First-principles data

| Crystal | Symmetry | System | Functional | Remark | Result | observed |
|---|---|---|---|---|---|---|
| Hf1 Se1 Te1 | - | nanosheet | HSEsol | - | theoretical band gap 0.36 eV | - |
| Co4 Ni1 Ru3 | Amm2 | - | PBEsol | - | density of states within about 0.2 eV of the Fermi level 1.192 states/eV per atom; spin polarisation near the Fermi level -4.67 %; largest spin moment on one atom 1.423 μB | - |
| zinc-blende ZnS | - | +2% axial strain along [111] at fixed cross-section | PET-MAD-S 1.6 (machine-learned potential) | without LO-TO splitting | highest zone-center phonon frequency 270 cm-1 | unstrained ZnS (F-43m): highest zone-centre phonon = 278 cm⁻¹ (at 16 K, by Raman scattering) |
| Cd7ZnSe8 | P3m1 | - | PET-OMat-S (machine-learned potential) | - | volume 29.1 Å³/atom | - |
| ordered InAs0.25P0.75 | P-43m | - | r²SCAN | - | volume 26.4 Å³/atom | - |
| B1 In1 P2 | R3m | - | PBE | - | density of states at the Fermi level 0.067 states/eV per atom | - |
| Al1 Ge2 V1 | R3m | - | PBEsol | - | density 5.714 g/cm³; mean distance to the nearest neighbour 2.701 Å; lattice constant a 2.793 Å; lattice constant c 28.81 Å; mean distance from the Al site to its 13 nearest neighbours 2.869 Å | - |
| InS (indium monosulfide) | Pnnm | - | r²SCAN | - | theoretical band gap 1.81 eV | band gap = 2.11 eV (orthorhombic, single crystal, 10 K, optical absorption) |
| Ge1 O8 Si2 Sn1 | P3 | - | PBE | - | lattice constant a 5.284 Å; lattice constant c 9.259 Å; density 2.785 g/cm³; mean distance to the nearest neighbour 1.691 Å | - |
| FeSb (iron monoantimonide) | P63/mmc | spin polarisation off | r²SCAN | doubtful: it includes the strain energy of another functional's geometry | energy relative to the ferromagnetic start 385.5 meV per Fe atom | - |
| WS2 | - | sheet, +2% biaxial strain in its plane | WC | - | theoretical band gap 1.53 eV | - |
| RbAsF6 | R-3 | -2.4% uniaxial strain along [0001] | PBE | doubtful | hole mass (harmonic mean over directions) 6.914 m_e | - |
| Hf3C2 | P63/mmc | at 6 GPa | r²SCAN | - | lattice constant a 3.231 Å; lattice constant c 16.07 Å; density 12.79 g/cm³; mean distance to the nearest neighbour 2.219 Å; shortest distance from Hf to its first shell of neighbours 2.195 Å; longest distance from Hf to its first shell of neighbours 2.317 Å | - |
| Al1 As1 Ga1 Sb1 | P3m1 | - | LDA | doubtful: the gap is so narrow that the bands may be inverted | mean electron effective mass 0.12 m_e | - |
| Se4 Sn1 V1 | P-3m1 | AFM stacking of FM (0001) layers | PBE+D3(BJ) | - | net magnetic moment 0.00 μB/atom | - |
| Be2 Ge1 Li2 S1 | P4mm | - | PBE | - | formation energy -0.41 eV/atom | - |
| Au1 In1 Sb2 | P3m1 | - | r²SCAN | - | formation energy 0.02 eV/atom | - |
| full-Heusler MnNi2Ge | - | external pressure of 5 GPa | PBEsol | - | theoretical band gap 0.00 eV | - |
| Al3P2As | P-3m1 | +3% biaxial strain in the (0001) plane | MACE-MPA-0 (machine-learned potential) | - | volume 17.4 Å³/atom | - |
| C7 Hf1 Si6 | R3m | - | PBE | - | formation energy -0.18 eV/atom | - |
| Sn4Si4C5Ge3 | Pm | -1.5% biaxial strain in the (100) plane | r²SCAN | doubtful | energy relative to the unstrained cell 5.746 meV/atom | - |
| GaAl2N3 | P3m1 | -3% biaxial strain in the (0001) plane, other dimensions held | PBE | - | mean distance to the nearest neighbour 1.880 Å; shortest distance from Ga to its first shell of neighbours 1.901 Å; longest distance from Ga to its first shell of neighbours 1.956 Å | - |
| pyrochlore Lu2Hf2O7 | Fd-3m | - | PBE | - | bulk modulus 176 GPa | - |
| Ir1 Mn2 Pd1 | P4/mmm | - | PET-OMat-S (machine-learned potential) | not the ground state | formation energy -0.17 eV/atom | - |